Calculated properties

When trigonal InGa<sub>4</sub>AlN<sub>6</sub> (indium gallium aluminum nitride) (P3m1) (under uniaxial strain of -1% in the [0001] direction) is calculated with GGA-PBEsol, the unit cell dimension a is 3.229 angstrom, the cell parameter along the c axis is 15.68 angstrom, the ρ is 5.922 g/cm^3, the mean nearest-neighbour (NN) spacing is 1.937 angstrom, the shortest Al–neighbor distance in the first coordination shell is 1.883 angstrom and the largest Al–ligand distance in the first coordination shell is 1.942 angstrom. We ran rev-vdW-DF2 on trigonal PbSi<sub>2</sub>C<sub>2</sub>Sn (P3m1) (under uniaxial strain of -3.6% in the [0001] direction) and found that its unit cell dimension a is 3.166 angstrom, its cell parameter along the c axis is 22.33 angstrom, its ρ is 6.958 g/cm^3, its mean nearest-neighbour (NN) spacing is 2.112 angstrom, its shortest Sn–neighbor distance in the first coordination shell is 2.245 angstrom and its largest Sn–ligand distance in the first coordination shell is 2.326 angstrom. When tetragonal PbCdS<sub>2</sub> (lead cadmium sulfide) (I4/mcm) (at 4.5 gigapascals) is calculated with r²SCAN, the unit cell dimension a is 7.107 angstrom, the cell parameter along the c axis is 6.743 angstrom, the ρ is 7.483 g/cm^3, the mean nearest-neighbour (NN) spacing is 2.690 angstrom, the shortest S–neighbor distance in the first coordination shell is 2.559 angstrom and the largest S–ligand distance in the first coordination shell is 2.559 angstrom. In experiments on CrO3 (Ama2), a = 5.743, b = 8.557, c = 4.789 Å (diffraction, on the paper's own axes). In experiments on unstrained CrO3 (Ama2), the density is 2.8 g/cm³. We ran r2SCAN+D3(BJ) on orthorhombic CrO<sub>3</sub> (chromium oxide) (Ama2) (under uniaxial strain of +2% in the [100] direction) and found that its unit cell dimension a is 5.837 angstrom, its cell parameter along the c axis is 4.679 angstrom, its ρ is 2.955 g/cm^3, its largest Cr–ligand distance in the first coordination shell is 1.756 angstrom and its average lateral strain is -0.551 %.